orthorhombic Cd₃S₂Se (Immm, No. 71) / MS-B86bl / cell volume per atom: 22 Å³/atom
orthorhombic AuNbTiZr (Cmm2, No. 35) / DFT-PBEsol / cell volume per atom: 18 Å³/atom
monoclinic CuNbO₃ (C2/m, No. 12), +1% (001) biaxial strain / DFT-PBEsol / cell volume per atom: 14 Å³/atom; vs experiment: unstrained CuNbO3 (C2/m): volume 13.54 Å³/atom (diffraction)
Ir2InCd (P4/mmm) / MS-PBEl / cell volume per atom: 16 Å³/atom